Simulation summary

According to DFT-r2SCAN, Y3NiC4 (Immm) has a density ρ of 5.66 g cm⁻³, an energy relative to competing phases of 139 meV/atom, a cohesive energy Ec of 6.26 eV/atom and a DOS at EF of 0.40 per eV per atom.
According to DFT-r2SCAN, CaNiGe (P4/nmm) has an average volume per atom of 19.1 A^3/atom.
At the anisotropic Eliashberg theory in r2SCAN level, Ra3Sr (Pm-3m) shows a Tc within anisotropic Migdal-Eliashberg theory at the r2SCAN level of 0.0 K.
At the HSE06+D3 level, B4COCl6 (R3m) shows a calculated E_gap of 5.35 eV.
According to DFT-r2SCAN, HfVInC (P-6m2) has a heat of formation of -0.56 eV/atom.
At the r2SCAN+rVV10 level, Rb3Au3Sb2 (R-3m) shows an electron DOS mass of 0.40 m₀, a minimum directional electron effective mass of 0.23 m₀, a heaviest principal electron mass of 1.38 m₀, an energy separation to the next conduction band at the CBM of 0.75 eV, a density of states effective mass of holes mdh of 2.76 m₀ and a mh* along the lightest direction of 0.34 m₀.
At the at 0 K, r2SCAN level, LiSnAsTe (Pca21) shows a maximum clamped Pockels coefficient r^S of 12.06 pm/V, a highest clamped EO figure of merit n³r of 369.6 pm/V and a clamped n³r/ε in the optimal direction (ε parallel to the applied field) of 26.79 pm/V.
At the phonons alone in PBEsol, at 300 K level, Ba2NiIrI (P-6m2) shows an electron mean free path at room temperature of 11.2 nm.
According to linear response in PBEsol, Mg2Cu3Zn (R-3m) has an electron-phonon mass enhancement parameter λ of 0.24.
At the DFT-r2SCAN level, K2Ag6S7 (P3) shows a density ρ of 3.89 g cm⁻³, an energy relative to competing phases of 101 meV/atom and a cohesive energy Ec of 2.96 eV/atom.
At the the Bethe-Salpeter equation (on r2SCAN's bands) level, vacancy-ordered double perovskite cesium hexachlorotitanate (gap: G0W0) shows a BSE binding energy of the lowest singlet exciton of 1.914 eV, a splitting between the lowest singlet exciton and the first bright exciton of 413 meV, a total oscillator strength of the lowest bright exciton of 0.68 per nm³, an oscillator strength f of the lowest-energy bright exciton, maximized over light polarization of 0.7 per nm³ and an exciton singlet–triplet splitting of 179.4 meV.
According to DFT-PBEsol, Ta2ZnC (P63/mmc) has a heat of formation of -0.44 eV/atom.
According to r2SCAN+rVV10 with independent particles and HSE06's gap, at long wavelengths, Ca2BCF3 (Pcca) has a long-wavelength birefringence in the independent-particle approximation of 0.658 and a zero-frequency IPA refractive index n(0) of 2.19.
At the PET-OMAD, anharmonic (SCPH), static frequency at 300 K, on a structure that the potential relaxed and DFT didn't level, RbScSi (P4/nmm) (temperature: 300) shows a static frequency of the lowest Γ-point optical phonon at room temperature from SCPH with a machine-learned potential of 63 cm-1.
According to r2SCAN+rVV10, Cs2LiRhF6 (Fm-3m) has an average volume per atom of 15.2 A^3/atom.
At the r2SCAN with independent particles and HSE06's gap, where absorption reaches 1 per μm level, wurtzite zinc oxide shows an optical absorption edge taken at α = 1 μm⁻¹ of 2.55 eV.
According to DFT-HSE06, zinc-blende manganese selenide has a calculated E_gap of 3.30 eV. Experiment gives MnSe (F-43m) a band gap of 3.4 eV (film).
At the DFT-r2SCAN level, Ho2ZnTiO6 (P21/m) shows a static k value of 36.5.
According to r2SCAN+rVV10, from the Fermi surface, CaHf2S4 (R-3m) has an average Drude plasma frequency of 4.03 eV.
According to DD-r2SCANH with spin-orbit coupling, CaZn(SCN)4 (C2) has a calculated E_gap of 5.98 eV.
According to DFT-r2SCAN, rutile SnO2 (P42/mnm) has a maximum eigenvalue of the hole effective-mass tensor of 1.94 m₀, a separation ΔE between the top valence band and the next lower band at the hole band edge of 0.77 eV, a smallest vertical gap to the next band up among states near the conduction band edge of 4.90 eV and a smallest energy separation to the next band among states near the valence band maximum of 0.63 eV.
According to r2SCAN+rVV10, PbGe2S4 (Ama2) has a heat of formation of -0.41 eV/atom.
At the the Bethe-Salpeter equation (on r2SCAN's bands) level, matlockite-type calcium hydride chloride shows a total oscillator strength of the lowest bright exciton of 0.96 per nm³, an exciton singlet–triplet splitting of 399.2 meV, a BSE binding energy of the lowest singlet exciton of 0.533 eV and a splitting between the lowest singlet and the lowest bright exciton of 0.000 meV.
According to DFT-r2SCAN, Ba2ZrTiO6 (Amm2) has a clamped-ion permittivity ε∞ computed with the r2SCAN functional of 4.70.